Volume: calculated and measured

C20H8F10O4 (P-1)
- calculated, r²SCAN+rVV10: 10.32 Å³/atom
- expt.: 11.55 Å³/atom (203 K, diffraction)

NaAu3Ge (Pa-3)
- calculated, r²SCAN: 18.78 Å³/atom
- expt.: 18.35 Å³/atom (diffraction)

C17H16O4 (P1)
- calculated, r²SCAN+rVV10: 8.69 Å³/atom
- expt.: 9.29 Å³/atom (273 K, diffraction)

NbFe6Ge6 (P6/mmm)
- calculated, GGA-PBE: 13.62 Å³/atom
- calculated, GGA-PBEsol: 12.78 Å³/atom
- calculated, r²SCAN: 13.61 Å³/atom
- expt.: 13.40 Å³/atom (diffraction)